Simulation summary

LaMg3 (space group Fm-3m) by DFT (r2SCAN) => ΔHf -0.15 eV atom⁻¹; vs experiment: formation enthalpy = -51.7 kJ/mol (DO3)
ScHS (space group I4₁md) by DFT (r2SCAN) => magnetic moment 0.00 Bohr magnetons per atom
HfSiO₄ (space group I4₁/amd) by DFT (r2SCAN) => shear modulus of elasticity 114 GPa, E-modulus 296 GPa; vs experiment: Young's modulus = 297 GPa (powder, nanoindentation)
NbBi₃O₇ (space group P2₁) by HSE06, of the electrons alone, at long wavelengths => birefringence 0.025, index of refraction 2.333